Computed values

Task: estimate the PBE0 result for orthorhombic NbSbO$_4$ (Pna2$_1$, orthorhombic).
Answer: calculated electronic band gap 4.5 eV
In the lab, it shows a band gap of 3.12 eV (powder).

Task: estimate the vdW-DF2 result for L12 scandium trialuminide (Pm-3m, cubic).
Answer: G (polycrystalline average) 61.0 GPa, E (polycrystalline average) 145 GPa, polycrystalline Poisson's ratio ν 0.188, second-order elastic constant C$_{11}$ 164 GPa, second-order elastic constant C$_{12}$ 34.1 GPa and second-order elastic constant C$_{13}$ 34.1 GPa
Measurements on ScAl3 (Pm-3m) find a shear modulus of 68.4 GPa (polycrystal, ultrasonic pulse echo), a Young's modulus of 166 GPa (L1_2, 298 K) and a Poisson's ratio of 0.22 (L1_2, 298 K).

Task: estimate the vdW-DF-cx result for rock-salt yttrium monoantimonide.
Answer: unit cell dimension a 6.134 Å
When YSb (Fm-3m) is measured, a = 6.165 Å (diffraction).

Q: What does PBE+D3 give for monoclinic iron thiophosphate (C2/m, monoclinic) (remark: D3 may have made this false)?
A: The volume per atom is 19 Å³/atom.
When FePS3 (C2/m) is measured, the volume is 19.57 Å³/atom (diffraction).

Q: What does revTPSS give for orthorhombic YNiGe$_3$ (Cmmm, orthorhombic)?
A: The heat of formation is -0.7 eV/atom.

Q: What does BEEF-vdW give for NaCl-type ytterbium(II) sulfide?
A: The TO phonon wavenumber at the Brillouin zone centre is 194 cm^-1.
As measured, YbS (Fm-3m) has a zone-centre TO phonon of 203 cm⁻¹ (77 K, IR).

Q: What does MACE-MPA-0 (a learned potential that was trained on PBE), at its own relaxed structure and not DFT's give for orthorhombic ZrPd (Cmcm, orthorhombic)?
A: The heat of formation is -0.6 eV/atom.
Measurements on ZrPd (Cm) find a formation enthalpy of -122.6 kJ/mol (high-temperature mixing calorimetry at 1400 K).

Q: What does MS2 give for monoclinic KInS$_2$ (C2/c, monoclinic)?
A: The unit cell dimension a is 11.069 Å, the lattice constant b is 11.071 Å, the c is 15.061 Å and the lattice parameter β is 100.67 degrees.

Task: estimate the r2SCAN+rVV10 result for cubic LaV$_2$Al$_{20}$ (Fd-3m, cubic).
Answer: heat of formation -0.2 eV/atom

Task: estimate the r2SCAN0 result for chalcopyrite CdSnAs2 (I-42d).
Answer: bulk modulus B$_0$ 61 GPa

Task: estimate the LAK result for B2 CoAl (Pm-3m).
Answer: unit cell dimension a 2.883 Å
Measurements on CoAl (Pm-3m) find a = 2.863 Å (B2).

Q: What does B3LYP give for Pb3BiV3O12 (Cc) (on the r2SCAN structure)?
A: The calculated E$_g$ (direct) is 4.21 eV.

Q: What does r2SCANh give for calcite-type gallium orthoborate?
A: The unit cell dimension a is 4.559 Å and the c is 14.159 Å.
In experiments on GaBO3 (R-3c), a = 4.571, c = 14.192 Å (single crystal, 293 K, single-crystal X-ray diffraction).

Q: What does DFT-r2SCAN give for MoSi2-type OsAl$_2$?
A: The cohesive energy E$_{coh}$ is 5.72 eV/atom.

Task: estimate the DFT-r2SCAN result for orthorhombic osmium diboride (Pmmn, orthorhombic).
Answer: G (polycrystalline average) 180 GPa, E (polycrystalline average) 456 GPa, polycrystalline Poisson's ratio ν 0.266, second-order elastic constant C$_{11}$ 569 GPa, second-order elastic constant C$_{12}$ 180 GPa and second-order elastic constant C$_{13}$ 129 GPa
As measured, it has a Young's modulus of 410 GPa (polycrystal, nanoindentation).

Task: estimate the HSE06+D3 result for C15 CaAl$_2$ (Fd-3m, cubic).
Answer: heat of formation -0.4 eV/atom
As measured, CaAl2 (Fd-3m) has a formation enthalpy of -100 kJ/mol, or -0.346 eV/atom.

Task: estimate the rVV10 result for tetragonal sodium tetrahydridoborate (P4$_2$/nmc, tetragonal).
Answer: volume per atom 9 Å³/atom

Task: estimate the r2SCAN+rVV10, corrected for spin-orbit coupling result for tetragonal tungsten silicide.
Answer: heat of formation -0.3 eV/atom
In the lab, it shows a formation enthalpy of -92 kJ/mol (MoSi2-type, C11b, 298 K).

Q: What does r2SCAN0 give for AlB2-type manganese diboride (P6/mmm, hexagonal)?
A: The volume per atom is 8 Å³/atom.
When MnB2 (P6/mmm) is measured, the volume is 7.92 Å³/atom (diffraction).

Q: What does DFT-HSE06 give for rock-salt CaSe (Fm-3m) (on the r2SCAN+rVV10 structure)?
A: The calculated electronic band gap is 3.0 eV.
Experimentally, CaSe (Fm-3m) has a band gap of 3.85 eV (NaCl type, single crystal, 2 K, indirect, X conduction band to Γ valence band).

Q: What does r2SCAN+D4 give for 9R-barium ruthenium trioxide?
A: The volume per atom is 14 Å³/atom.
In experiments on BaRuO3 (R-3m), the volume is 13.78 Å³/atom (diffraction).

Q: What does DFT-PBE give for ferroelectric strontium bismuth niobium oxide?
A: The volume per atom is 14 Å³/atom.
Experiment gives it a volume of 13.53 Å³/atom (diffraction).

Q: What does optB86b-vdW give for zinc-blende AlAs (F-43m)?
A: The unit cell dimension a is 5.697 Å.
In experiments on it, a = 5.661 Å (cubic, 300 K).

Task: estimate the HSE06+D3 result for scheelite-type BaMoO4 (I41/a).
Answer: second-order elastic constant C$_{33}$ 89.0 GPa, second-order elastic constant C$_{44}$ 30.6 GPa and second-order elastic constant C$_{66}$ 37.0 GPa